Simulation summary

According to rVV10, C$_2$H$_8$ClNOPb [#2] has a m$_e$* of 3.04 mₑ.
At the PET-OMat-S (machine-learned potential) level, CoAg3 [Pm-3m] shows a lowest Γ-point phonon frequency excluding acoustic modes (imaginary reported as negative) of 100.3 cm⁻¹.
At the PBEsol+DMFT level, Fe2Al3 [P-3m1] (remark: not the ground state) shows a calculated electronic band gap of 0.00 eV.
According to SevenNet-0 (machine-learned potential), ordered Hg$_{0.75}$Zn$_{0.25}$S$_{0.25}$Te$_{0.75}$ [#160] (+3.6% shear strain between [11-20] and [0001]) has a total energy per atom referenced to zero strain of -4.483 meV per atom and a shear stress component of 0.310 GPa.
At the optB88-vdW level, AuPd$_3$Nb$_6$ [#38] shows a calculated electronic band gap of 0.00 eV.
At the r2SCAN level, MnRu5Sn6 [C2/m] shows a bulk modulus K of 140 GPa.
At the PBEsol level, N-Nb$_2$O$_5$ (-3.6% biaxial strain in the (001) plane, other dimensions held) (remark: doubtful: the cell isn't fully relaxed) shows a total energy per atom referenced to zero strain of 44.56 meV per atom and an average in-plane stress (tensile positive) of -13.74 GPa.
When C (Fd-3m) is measured, the volume is 5.67 Å³/atom (283 K, diffraction). At the LAK level, diamond (C) shows a cell volume per atom of 5.7 Å³ per atom.
According to r2SCAN, FeGaSi2 [Cmcm] has a density ρ of 5.784 g/cm3, a mean NN distance of 2.361 Å, a unit-cell parameter a of 3.481 Å, a lattice parameter b of 8.336 Å, a length of lattice vector c of 7.192 Å and a ⟨d$_{NN}$⟩ (Ga site, 13-fold coordination) of 2.760 Å.
According to TPSS, VLaNO [#123] (remark: doubtful: it includes the strain energy of another functional's geometry) has an E$_f$ of -1.37 eV per atom.
According to evGW@r2SCAN, Li8SnGeO8 [Amm2] (+3% shear strain between [010] and [001]) has a calculated smallest direct gap of 6.796 eV and an optical transition energy (median) of 13.61 eV.
According to PBEsol, Mo$_2$V$_3$ [#166] has a cell volume per atom of 13.8 Å³ per atom.
According to HSE06, SnGa$_3$Cu$_2$Sc$_6$ [#107] has an E$_f$ of -0.52 eV per atom.
At the r2SCAN level, MoNbCN [P4/mmm] shows a density of states within about 0.4 eV of the Fermi energy of 0.564 states/eV per atom.
At the r2SCAN+SOC level, Pd$_2$W$_3$ [#139] (+3% biaxial strain in the (110) plane, other dimensions held) shows a density of states within about 0.2 eV of the Fermi energy of 0.745 states/eV per atom.
At the LAK level, NaRbFrSb [#164] (remark: doubtful) shows a harmonic mean of the directional hole effective masses of 3.066 mₑ.
In experiments on unstrained Te (A8, hexagonal, P3121), a = 4.457, c = 5.927 Å (298 K). In experiments on unstrained Te (hexagonal-rhombohedral, metallic, P3121), the density is 6.24 g/cm³. According to HSE06, Te [#152] (+2.4% uniaxial strain along [0001]) has a unit-cell parameter a of 4.572 Å, a length of lattice vector c of 5.941 Å, a density ρ of 5.910 g/cm3, a mean NN distance of 2.807 Å, a minimum first-shell coordination distance d$_{min}$ of Te of 2.807 Å and a maximum first-shell bond length around tellurium of 2.807 Å.
According to PET-OMat-S (machine-learned potential), Fe$_4$USi$_4$ [#87] (+3.6% biaxial strain in the (001) plane) (remark: not the ground state) has a cell volume per atom of 14.3 Å³ per atom.
At the PBEsol level, ordered Mg$_{0.25}$Hg$_{0.25}$Zn$_{0.5}$Te [#38] (+1% biaxial strain in the (010) plane) shows a cell volume per atom of 31.1 Å³ per atom.
At the r2SCAN level, monoclinic BaBiO3 [C2/m] (+4.5% uniaxial strain along [001]) (remark: doubtful) shows a calculated electronic band gap of 0.27 eV.
According to PBEsol, GaCuZr [#194] has a cell volume per atom of 16.1 Å³ per atom.
When unstrained ZrB12 (Fm-3m) is measured, the highest zone-centre phonon is 1090 cm⁻¹ (single crystal, polarised Raman scattering). According to PBEsol, ZrB12 [Fm-3m] (+2.4% biaxial strain in the (111) plane) (remark: without LO-TO splitting) has a highest optical phonon frequency at Γ of 1059 cm⁻¹.
In the lab, C34H30N4S2 (P-1) shows a volume of 10.35 Å³/atom (293 K, diffraction). At the PET-OMat-S+D3(BJ) (machine-learned potential) level, C34H30N4S2 [P-1] shows a cell volume per atom of 9.6 Å³ per atom.
At the HSE06 level, ordered Mg$_{0.8}$Zn$_{0.2}$S$_{0.2}$Se$_{0.8}$ [#1] (-1% uniaxial strain along [001]) shows a m$_e$* of 0.20 mₑ.